{"formula": "monoclinic calcium vanadium oxide Ca2V2O7", "sg": "C2/m", "xc": "HSE06", "net spin moment [Bohr magnetons per atom]": 0.0}
{"formula": "tetragonal Zn2GeSiAs4", "sg": "I-4", "xc": "r2SCAN+rVV10", "net spin moment [Bohr magnetons per atom]": 0.0}
{"formula": "FeNiSb4", "sg": "P2/m", "xc": "r2SCAN", "atomic volume [Å³ per atom]": 21}
{"formula": "cubic Zn4OS3", "sg": "P-43m", "xc": "r2SCAN+rVV10", "atomic volume [Å³ per atom]": 17}
{"formula": "monoclinic zirconium tantalum sulfide ZrTaS4", "sg": "P2/m", "xc": "optB86b-vdW", "energy per unit area required to peel a layer from the bulk [meV/Å^2]": 26.2}
{"formula": "vulcanite CuTe", "xc": "r2SCAN+rVV10", "formation energy from the elements [eV/atom]": -0.1, "observed": "formation enthalpy = -23.19 kJ/mol (powder, 298 K, high-speed emf)"}
{"formula": "rhombohedral lithium manganese iodide Li2Mn3I8", "sg": "R-3m", "xc": "r2SCAN+rVV10", "mass density [g/cc]": 4.65, "formation energy with respect to competing phases [meV per atom]": 42, "cohesive energy Ec [eV/atom]": 2.88}
{"formula": "NaCl-type ScBi", "case": "spin polarization neglected", "xc": "r2SCAN", "mass density [g/cc]": 7.77, "cohesive energy Ec [eV/atom]": 4.00, "density of states at the Fermi energy [per eV per atom]": 0.154}
{"formula": "orthorhombic GdScO3", "xc": "PBEsol, at the ground state's structure", "Ce(III) 5d level depth below EC (est.) [eV]": 0.40}
{"formula": "Ag8Ga7AlO16", "sg": "R-3m", "case": "(01-12) surface", "xc": "r2SCAN", "surface energy σ [J/m²]": 0.8}
{"formula": "tetragonal BaMg8Hg16Cd7S32", "sg": "I-42m", "xc": "HSEsol", "atomic volume [Å³ per atom]": 25}
{"formula": "tetragonal zirconium silicide Zr3Si", "sg": "P4_2/n", "xc": "r2SCAN", "mass density [g/cc]": 6.06, "cohesive energy Ec [eV/atom]": 6.03, "density of states at the Fermi energy [per eV per atom]": 1.02}
{"formula": "tetragonal LaVO4", "case": "neutral vanadium vacancy defect (Va_V), V-rich growth conditions", "xc": "r2SCAN", "energy of formation [eV]": 13.5}
{"formula": "hexagonal scandium molybdenum silicide Sc3Mo2Si3 (11-22) surface", "sg": "P6_3/mcm", "xc": "r2SCAN", "surface energy σ [J/m²]": 1.9}
{"formula": "orthorhombic lithium zirconium nitride LiZr2N3", "sg": "Cmcm", "xc": "r2SCAN", "atomic volume [Å³ per atom]": 14}
{"formula": "triclinic strontium bismuth vanadium oxide SrBi6V4O20", "sg": "P-1", "xc": "r2SCAN+U", "B0 [GPa]": 50}
{"formula": "cubic yttrium tantalum nitride YTa3N6", "sg": "Ia-3", "xc": "PBEsol", "G-modulus [GPa]": 96, "modulus of elasticity [GPa]": 252}
{"formula": "Ti5Sn2N3", "sg": "R-3m", "case": "(01-12) surface", "xc": "r2SCAN+rVV10", "electron work function [eV]": 3.5}
{"formula": "orthorhombic titanium tin oxide Ti7Sn3O20", "sg": "Cmmm", "case": "In substituting for Sn (In_Sn)", "xc": "the study of a defect (r2SCAN, against HSE06's band edges)", "E_f(defect) at EF = (EV + EC)/2 for the most favorable chemical potentials [eV]": 0.42}
{"formula": "cubic lanthanum magnesium oxide La3MgO", "sg": "Pm-3m", "xc": "r2SCAN", "formation energy from the elements [eV/atom]": -1.3}
{"formula": "FeGeSi30", "sg": "P1", "case": "(011) surface, no spin", "xc": "r2SCAN", "surface energy σ [J/m²]": 1.5}
{"formula": "zinc-blende CdS (110) surface", "xc": "HSE06, as a correction to r2SCAN+rVV10", "HSE06 ionization potential of the most stable surface [eV]": 6.63, "EA (HSE06) [eV]": 4.44, "observed": "CdS (P63mc): electron affinity = 4.5 eV (n-type); CdS (phase not stated): ionisation energy = 6.7 eV (single crystal, (110) face, 1x1 surface)"}
{"formula": "orthorhombic MgIn2GeN4", "sg": "Pmn2_1", "xc": "HSE06", "calculated Eg (direct) [eV]": 2.18, "calculated band gap with SOC [eV]": 2.18}
{"formula": "rhombohedral As2Te2S", "sg": "R-3m", "xc": "HSE06+D3", "atomic volume [Å³ per atom]": 24}